Computed values

Calculations on Zr3GeSn2 [Cm] with DFT-PBE yield a DOS within ~0.2 eV of EF of 0.421 states/eV per atom.
Calculations on PdSb4 [Ccce] with PET-OMat-S (machine-learned potential) yield a formation enthalpy of -0.1 eV/atom.
Calculations on In3PSb2 [Imm2] with DFT-PBEsol yield an a-axis lattice constant of 4.458 Å, a b of 13.38 Å, a lattice parameter c of 6.290 Å, a density ρ of 5.478 g/cc, a mean nearest-neighbor separation of 2.643 Å and a distance from antimony to the closest atom in its first coordination shell of 2.798 Å.
Calculations on Sr2HfTiO6 [Amm2] with DFT-PBEsol yield a density ρ of 6.384 g/cc, a mean nearest-neighbor separation of 2.072 Å, an a-axis lattice constant of 7.920 Å, a b of 5.696 Å, a lattice parameter c of 5.738 Å and a mean distance between the strontium site and the 5 closest atoms of 2.724 Å.
Calculations on ZrHfO4 [I-4m2] with DFT-PBEsol (remark: without LO-TO splitting) yield a highest-frequency Γ mode without LO–TO splitting of 639 1/cm.
Calculations on ScIn2AlO6 [R3] (R3 order with 46% unlike pairs) with PBE0 (remark: doubtful: it includes the strain energy of another functional's geometry) yield a relative energy vs. the R3 ordering with 42% heteroatomic pairs of 1.084 meV atom⁻¹.
Calculations on Sn2GeSiO6 [R3] with HSE06@PBE yield a calculated electronic band gap of 2.7 eV.
Calculations on InAl4 [I4/mmm] with DFT-PBE yield a V/N of 19 Å³/atom.
With DFT-PBE, we obtain for CoFeB2 [Amm2] a density ρ of 7.195 g/cc, a mean nearest-neighbor separation of 1.968 Å, an a-axis lattice constant of 3.004 Å, a b of 2.867 Å, a lattice parameter c of 7.310 Å and a mean distance between the iron site and the 7 closest atoms of 2.125 Å.
Calculations on Sn4S4Se3Te [P3m1] (+1% uniaxial strain along [11-20]) with PBE+D3(BJ) yield a V/N of 25 Å³/atom.
With optB86b-vdW, we obtain for a sheet of SnCl5 (remark: doubtful: it includes the strain energy of another functional's geometry) a formation enthalpy of -0.5 eV/atom.
Calculations on GaAlN2 [P3m1] (+1.5% biaxial strain in the (11-20) plane) with DFT-r2SCAN yield a V/N of 11 Å³/atom.
Calculations on WMo3S8 [P-6m2] with GFN1-xTB (tight binding) (remark: doubtful: it relaxed to a cell whose proportions differ from the given one's by over 8%) yield a lowest zone-center optical phonon frequency (negative if imaginary) of 13.81 1/cm.
Calculations on a 2D slab of PdTe2 (palladium ditelluride) with DFT-PBEsol yield an EA of 3.9 eV.
Experiment gives Si3N4 (amorphous) a band gap of 5.0 eV (stoichiometric). Calculations on β-silicon nitride (started as P63/m) with r2SCAN+rVV10 yield a calculated electronic band gap of 4.9 eV.
With DFT (LDA), we obtain for Si2C3 [I-4m2] (-2.4% uniaxial strain along [001]) (remark: doubtful) a direction-averaged hole mass mh (harmonic mean) of 0.663 mₑ.
Calculations on Al2SbBi [Pm] (Pm order with 56% unlike pairs) with SCAN (remark: doubtful: it includes the strain energy of another functional's geometry) yield a relative energy vs. the Pm ordering with 44% heteroatomic pairs of -0.967 meV atom⁻¹.
Measurements on FePt2Ni (P4/mmm) find a = 3.871, c = 3.635 Å (ferronickelplatinum) and a density of 15.39 g/cm³ (ferronickelplatinum). With DFT-PBE, we obtain for FePt2Ni [P4/mmm] an a-axis lattice constant of 3.865 Å, a lattice parameter c of 3.691 Å, a density ρ of 15.20 g/cc, a mean nearest-neighbor separation of 2.672 Å, a distance from platinum to the closest atom in its first coordination shell of 2.672 Å and a distance from Pt to its farthest first-shell neighbor of 2.733 Å.
With DFT (LDA), we obtain for GaBAsSb [R3m] a V/N of 19 Å³/atom.
With HSE06@PBE, we obtain for a sheet of InGaSe2 (+3.2% uniaxial strain along a shortest lattice vector, other dimensions held) an ionization energy of 6.2 eV.
Calculations on a sheet of SiP (on the lattice of GeP) with DFT-PBEsol yield an EA of 4.2 eV.
With PET-MAD-S 1.6 (machine-learned potential), we obtain for Sr2PtPd3As4 [Cm] (-2.4% biaxial strain in the (001) plane) a strain energy of 10.63 meV atom⁻¹ and an average of the two in-plane principal stresses (tension taken as positive) of -3.415 GPa.
With DFT-r2SCAN, we obtain for B1 hafnium nitride (at 5 GPa) a DOS within ~0.2 eV of EF of 0.290 states/eV per atom and a mean Fermi velocity ⟨vF⟩ of 11.29 10⁵ m/s.
When MoSSe (P3m1) is measured, the optical gap is 1.78 eV (film, 1 layer, 0 K, photoluminescence of the neutral exciton). With rev-vdW-DF2, we obtain for 3R-MoSSe (+2% uniaxial strain along [11-20]) a calculated electronic band gap of 0.8 eV.